Computed values

With DFT-PBEsol, we obtain for LaMnMg2 in P4/mmm (cell parameters taken from LaMnAl2) a density of states within about 0.2 eV of the Fermi level of 0.986 states/eV per atom, a mean Fermi velocity of 3.495 10⁵ m/s, a spin polarisation near the Fermi level of -24.86 % and a largest spin moment on one atom of 2.733 μB.
Calculations on MgZnTe2 in P3m1 (-2.4% biaxial strain in the (0001) plane) with DFT-PBEsol yield a theoretical band gap of 1.44 eV.
With MACE-MPA-0 (machine-learned potential), we obtain for SrPbZrTiO6 in I-4 a volume of 13.5 Å³/atom.
With DFT-PBEsol, we obtain for an ultrathin sheet of InBiPBr a mean in-plane Young's modulus of the sheet of 42.85 N/m.
Measurements on unstrained YCrO3 (orthorhombic perovskite, Pnma) find an ordered moment of 2.45 μB (for Cr, 12 K, neutron powder diffraction). With DFT-PBE, we obtain for YCrO3 in R-3c (biaxially strained by -1.5% in the (0001) plane, cell otherwise fixed) a largest spin moment on one atom of 2.599 μB, an energy relative to the unstrained cell of 8.419 meV/atom and a mean in-plane stress, positive in tension of -7.909 GPa.
With DFT-PBEsol, we obtain for SrFe2HfO6 in R32 a volume of 10.6 Å³/atom.
Experimentally, unstrained TiO2 (anatase, I41/amd) has a band gap of 3.2 eV (bulk value). With GW (G0W0 from PBE), we obtain for anatase TiO2 (+3% equibiaxial strain in (001)) a theoretical band gap of 3.28 eV.
With rev-vdW-DF2, we obtain for VSnS2Se2 in P3m1 (-0.8% equibiaxial strain in (0001)) a density of states within about 0.2 eV of the Fermi level of 0.371 states/eV per atom, a spin polarisation near the Fermi level of 75.71 %, a largest spin moment on one atom of 1.162 μB, an energy relative to the unstrained cell of 1.191 meV/atom and a mean in-plane stress, positive in tension of -1.116 GPa.